tetragonal Cd1 Hg1 Se2 in No. 115 by DFT (LDA) → density 7.110 g/cm³, mean distance to the nearest neighbour 2.607 Å, lattice constant a 4.272 Å, lattice constant c 6.026 Å, mean distance from the Se site to its 4 nearest neighbours 2.614 Å
tetragonal In1 N7 Sc4 Y2 in No. 107 by MACE-MPA-0+D3(BJ) (machine-learned potential) → energy of formation -1.67 eV/atom
cubic Mg4 N1 in No. 221 by DFT (PBE) → density of states within about 0.2 eV of the Fermi level 0.376 states/eV per atom, shear modulus (Hill average) 38.86 GPa, Young's modulus (Hill average) 96.50 GPa, elastic constant C11 95.20 GPa, elastic constant C12 45.80 GPa, elastic constant C44 52.65 GPa
Na2La2Ti3O10 in I4/mmm, at 2 GPa by WC → mean electron mass 0.57 m_e
cubic zinc oxide in No. 216, (111) biaxial strain, ε = -1.5% by PET-OMat-S (machine-learned potential) (remark: without LO-TO splitting) → top optical phonon 378 cm-1; vs measured: unstrained ZnO (P63mc): highest zone-centre phonon = 551.7 cm⁻¹ (single crystal, 10 K, inelastic neutron scattering)
KThCuS3 in Cmcm by DFT (r2SCAN) → lowest optical phonon at the zone centre (negative if imaginary) 48.77 cm⁻¹
C5Si7 in Cm by DFT (PBE) → energy of formation 0.48 eV/atom
triclinic Ge1 N8 Si1 Sn2 Zn4 in No. 1 by DFT (r2SCAN) → hole mass (harmonic mean over directions) 0.488 m_e
Co2CrGa Heusler alloy by DFT (PBEsol) → volume 11.2 Å³/atom; vs measured: volume = 12.23 Å³/atom (diffraction)
cubic barium titanate, +4.5% strain applied along the [001] axis by WC (remark: doubtful) → hole mass (harmonic mean over directions) 1.217 m_e
tetragonal Al1 Bi2 In1 in No. 115, (001) biaxial strain, ε = +2.4% by DFT (PBE) → energy relative to the unstrained cell 6.123 meV/atom, mean in-plane stress, positive in tension 1.080 GPa
stannite Cu2ZnSiTe4 in I-42m by RPBE → calculated smallest direct gap 0.418 eV; vs measured: band gap = 1.47 eV (stannite, 300 K, direct)